Simulation summary

## Hg9Li (Pmmm), on the lattice of Ag9Li
HISS results
theoretical energy gap: 0.00 eV

## GeSeTe, freestanding sheet, strained -0.5% along both in-plane axes
r2SCAN results
theoretical energy gap: 0.00 eV

## Sn5GeN8 (R-3m)
WC results
theoretical energy gap: 0.28 eV

## HfSnPt2S8 (C2/m), C2/m ordering, 67% unlike pairs
HSE06 results
theoretical energy gap: 1.46 eV

## alpha-N (Pa-3)
LDA results
theoretical energy gap: 6.96 eV
experimental value: N2 (Pa-3): optical gap = 8.5 eV (film, 6 K, VUV absorption)

## LiReO4 (I4_1cd)
HSE06 results
theoretical energy gap: 5.99 eV

## AgZnGaSe3 (Cm), +1% uniaxial strain along [010]
MGGAC results
theoretical energy gap: 1.15 eV

## TiPtTe4 (P2/m), under an applied pressure of 0.5 GPa
r2SCAN+D3(BJ) results
theoretical energy gap: 0.00 eV

## TiWIrCu (Pm), on the lattice of TiWNiCu
EV93 results
theoretical energy gap: 0.00 eV

## CBr2Se4 (Pna2_1), under an applied pressure of 1 GPa
DD-RSH-CAM results
theoretical energy gap: 2.35 eV

## Li2AgTaSeS3 (Cc)
PBE0 results
theoretical energy gap: 2.20 eV

## CdCN2 (R-3m), under +2.4% shear between [11-20] and [0001]
HSE06 results
theoretical energy gap: 3.58 eV

## MgTiGa2 (P4/mmm)
WC results
theoretical energy gap: 0.00 eV

## Ba4SbTe2I (F222)
HSE06 results
theoretical energy gap: 0.89 eV

## Li2SOH2 (Pmn2_1)
DSH results
theoretical energy gap: 6.09 eV

## Pb3ZrTi2O9 (Cmmm), under an applied pressure of 6 GPa
vdW-DF3-opt1 results
theoretical energy gap: 2.06 eV